First-principles data

compound; symmetry; functional; result; experiment
L21 Ru2VGe; -; optB88-vdW; spin moment of vanadium 0.98 Bohr magnetons; -
α-ThC2; -; HSE06+D3; average volume per atom 15.0 Å³ per atom; volume 14.69 Å³/atom (diffraction)
CsCl-type TmCd; Pm-3m; vdW-DF2; "shear modulus (isotropic average) 21.6 GPa; orientation-averaged Young's modulus 57.0 GPa; Poisson's ratio of a randomly oriented polycrystal 0.321; elastic modulus C11 67.0 GPa; elastic modulus C12 46.1 GPa; elastic modulus C13 46.1 GPa"; -
InSb2S4Cl; C2/m, #12; HSEsol; calculated smallest direct gap 2.22 eV; band gap 1.8 eV (UV-vis diffuse reflectance)